| compound | symmetry | case | expt. | method | remark | result |
|---|---|---|---|---|---|---|
| Ru11Mo | Pmm2 | +3% uniaxial strain along [100] | - | CHGNet 0.3.0 (machine-learned potential) | - | mean atomic volume 14.2 A^3/atom |
| Br1 N4 Si1 Y3 | #215 | +4.5% shear strain between [110] and [001] | - | PBE | - | strain energy per atom 5.177 meV/atom; τ 2.269 GPa |
| C3 Hf1 N3 Ti5 | #8 | +3.6% biaxial strain in the (100) plane | - | r²SCAN | - | density of electronic states g(E) within roughly 0.4 eV on either side of the Fermi level 0.313 states/eV per atom; strain energy per atom 44.87 meV/atom; avg. in-plane stress (+ = tension) 18.00 GPa |
| Ca1 Hf1 Mn1 O6 Sr1 | #47 | - | - | PBE | - | largest local magnetic moment (spin contribution) 2.666 μB |
| Ga2 P1 Sb1 | #115 | +1% biaxial strain in the (001) plane | - | PBEsol | - | lattice parameter a 4.117 Å; cell length c 5.741 Å; mass per unit volume 4.987 g/cc; avg. NN distance r_NN 2.469 Å; minimum distance from Sb to its nearest neighbors 2.600 Å; maximum first-shell Sb–neighbour separation r_max 2.600 Å |
| cubic perovskite CsPbF3 | - | -0.75% biaxial strain in the (001) plane | unstrained CsPbF3 (Pm-3m): volume 21.77 Å³/atom (diffraction) | PBE+D3(BJ) | - | mean atomic volume 22.7 A^3/atom |
| O3 Si1 Zn1 | #44 | -1.2% biaxial strain in the (100) plane | - | MACE-MPA-0 (machine-learned potential) | - | strain energy per atom 3.486 meV/atom; avg. in-plane stress (+ = tension) -5.226 GPa |
| Ag1 As1 Ca1 | #189 | +1.6% biaxial strain in the (0001) plane | - | PET-MAD-S 1.6 (machine-learned potential) | - | minimum optical phonon frequency ω_min at the Γ point (imaginary modes negative) 66.43 cm⁻¹ |
| Ca1 I1 P1 Sr1 | #25 | - | - | MACE-MPA-0 (machine-learned potential) | without LO-TO splitting | ω_max(Γ) 285 cm⁻¹ |
| AgBiAsI | R3m | - | - | r²SCAN+D4 | - | calculated minimum vertical band gap 1.248 eV |
| β-Li3VO4 | - | +1.6% uniaxial strain along [010], other dimensions held | unstrained Li3VO4 (Pmn21): optical gap 3.87 eV (single crystal, UV-visible transmission edge) | r²SCANh | - | calculated minimum vertical band gap 5.213 eV |
| In4 S2 Se1 Te1 | #156 | - | - | PBE+D3(BJ) | - | C33 37.23 GPa; C44 10.06 GPa |
| Al2 Ge1 O6 Si1 | #187 | at 3 GPa | - | revPBE | - | density of electronic states g(E) within roughly 0.2 eV on either side of the Fermi level 0.165 states/eV per atom |
| Ag9InGeBi | P3m1 | - | - | PET-OMAD-S (machine-learned potential) | - | bulk modulus B 90 GPa |
| LiMgF3 | Pm-3m | - | - | SevenNet-l3i5 (machine-learned potential) | - | mean atomic volume 11.9 A^3/atom |
| HfZrO4 | P-4m2 | -0.8% uniaxial strain along [110] | - | PBEsol | - | minimum optical phonon frequency ω_min at the Γ point (imaginary modes negative) 101.5 cm⁻¹; average electronic part of the relative permittivity 5.363; directionally averaged long-wavelength refractive index 2.316 |
| C1 N4 Si2 | #41 | +3.6% biaxial strain in the (001) plane | - | PBE+D3(BJ) | - | mean atomic volume 13.9 A^3/atom |
| AgCuNiSn | F-43m | - | - | PBE | - | density of electronic states g(E) within roughly 0.2 eV on either side of the Fermi level 0.513 states/eV per atom; Fermi-surface average of v_F 6.355 10⁵ m/s |
| S2 V1 | #186 | on the lattice of SnS2 | - | rev-vdW-DF2 | - | avg. NN distance r_NN 2.463 Å; ⟨d_NN⟩ (V site, 6-fold coordination) 2.463 Å |
| alpha-Li3N | - | +1% biaxial strain in the (0001) plane | - | AM05 | - | hole effective mass (harmonic mean over directions) 1.384 m₀; strain energy per atom 1.057 meV/atom; avg. in-plane stress (+ = tension) 1.438 GPa |
| Pb2CuWO6 | I4/m | +2% uniaxial strain along [001] | - | PBEsol | - | lattice parameter a 5.306 Å; cell length c 9.053 Å; mass per unit volume 9.873 g/cc; avg. NN distance r_NN 2.078 Å; minimum distance from Cu to its nearest neighbors 1.934 Å; maximum first-shell Cu–neighbour separation r_max 1.934 Å |
| Ga1 In1 N3 Sc1 | #44 | - | - | PET-OMat-S (machine-learned potential) | - | mean atomic volume 11.5 A^3/atom |
| Ge2ScGaS5 | P3m1 | at 2 GPa | - | rev-vdW-DF2 | - | mean atomic volume 19.2 A^3/atom |
| SbP5As6 | Cm | - | - | PBEsol | doubtful: it includes the strain energy of another functional's geometry | formation enthalpy 0.08 eV/atom |